crystal & symmetry & system & functional & remark & result & experimental value \\
\hline
NbMoCo6 & P-6m2 & -0.75% uniaxial strain along [0001] & PBE & - & lattice constant a 5.142 Å; lattice constant c 4.085 Å; density 9.631 g/cm³; mean distance to the nearest neighbour 2.489 Å; shortest distance from Co to its first shell of neighbours 2.438 Å; longest distance from Co to its first shell of neighbours 2.703 Å & - \\
ordered Ga$_{0.25}$Al$_{0.75}$N & #215 & - & r2SCAN & - & hole mass (harmonic mean over directions) 0.642 m_e & - \\
ordered Sc$_{0.5}$Ga$_{0.5}$N & #156 & - & LDA & - & calculated smallest direct gap 2.291 eV & - \\
HfMn$_4$Al$_8$ & #139 & - & PBE & - & lattice constant a 8.680 Å; lattice constant c 4.894 Å; density 5.532 g/cm³; mean distance to the nearest neighbour 2.555 Å & - \\
ordered Mg$_{0.5}$Cd$_{0.5}$Sn$_{0.5}$Ge$_{0.5}$O$_3$ & #146 & -3% isotropic strain within the (0001) plane & r2SCAN & - & strain normal to the (0001) plane 2.548 % & - \\
wurtzite InSb & - & - & PBE0 & - & calculated smallest direct gap 0.857 eV & InSb (ZnS type, F-43m): band gap 0.17 eV (298 K) \\
ordered Cd$_{0.5}$Zn$_{1.5}$SnO$_3$ & #25 & 6 GPa & LAK & - & calculated band gap 0.0 eV & - \\
CuCNSe & #160 & - & PBE+D3 & - & hole mass (harmonic mean over directions) 0.490 m_e & - \\
GaN & #194 & NiAs-type input structure & PBE & - & volume 10 Å³/atom & GaN (P63mc): volume 11.52 Å³/atom (diffraction) \\
Ga2AsSb & Ima2 & - & revPBE+D3(BJ) & doubtful: it includes the strain energy of another functional's geometry & energy relative to the R3m order -2.478 meV/atom & - \\
LiHgP & F-43m & +3% biaxial strain in the (111) plane & PBE+D3(BJ) & - & volume 19 Å³/atom & - \\
Cd3BN3 & P4/mmm & -1% uniaxial strain along [100] & r2SCAN & - & density of states within about 0.2 eV of the Fermi level 0.076 states/eV per atom; energy relative to the unstrained cell 0.699 meV/atom; uniaxial stress, positive in tension -1.635 GPa & - \\
Mg2CrMoO8 & Amm2 & - & PBEsol & - & lattice constant a 6.349 Å; lattice constant b 5.623 Å; lattice constant c 8.458 Å; density 3.570 g/cm³; mean distance to the nearest neighbour 1.757 Å & - \\
Y$_2$O$_3$ & #11 & - & r2SCAN+rVV10 & - & calculated smallest direct gap 3.307 eV & Y2O3 (Ia-3): band gap 5.6 eV (approximate) \\
InGa$_2$BN$_4$ & #156 & - & PBEsol & - & calculated band gap 0.8 eV & - \\
PtSe2 & - & sheet & PET-OMAD-S+D3(BJ) (machine-learned potential) & - & mean in-plane Young's modulus of the sheet 49.83 N/m & - \\